According to HSE06, LiInO₂ (space group C2/m) has a computed band gap of 3.45 eV. In experiments on LiInO2 (I41/amd), the optical gap is 4.0 eV (from a Tauc plot, at an unstated temperature, by diffuse reflectance, on a powder).